Simulation summary

Calculations on Ga4TeSe2S (P3m1) (ε_biax = -4.5% in the (0001) plane) with PET-MAD-S 1.6+D3(BJ) (machine-learned potential) yield a cell volume per atom of 23.3 Å³ per atom. Calculations on WMoS2Te2 (P3m1) (+1.6% uniaxial strain along [1-100]) with GW (G0W0@PBE) yield a calculated Eg (direct) of 1.659 eV. Calculations on ruthenium diphosphide (RuP2) (Pnnm) (lattice parameters set to RuAs2 values) with PBE yield a Voigt–Reuss–Hill shear modulus of 96.98 GPa, a Young's modulus (Voigt–Reuss–Hill average) of 205.7 GPa, a ν_VRH of 0.060, a longitudinal sound speed in the polycrystalline material of 6.292 km/s and a transverse wave speed cT in a polycrystalline solid of 4.304 km/s. Calculations on Mg3Hg3As2P (P-6) with PBEsol+D3(BJ) (remark: doubtful: it includes the strain energy of another functional's geometry) yield an E_form of -0.16 eV per atom. Calculations on Y3CF5 (P-62m) (at 6 GPa) with PBEsol yield a calculated Eg (direct) of 1.025 eV. Calculations on a sheet of In3TeSeS with HSE06@PBE yield a calculated band-gap energy of 2.15 eV. With LDA, we obtain for S (P3221) (remark: doubtful: it relaxed to a cell whose proportions differ from the given one's by over 8%) a cell volume per atom of 20.7 Å³ per atom. When S (Fddd) is measured, the volume is 26.15 Å³/atom (293 K, diffraction). With HSE06@PBE, we obtain for InGa3Al2N6 (R3) (+1.5% biaxial strain in the (0001) plane) a calculated band-gap energy of 3.00 eV.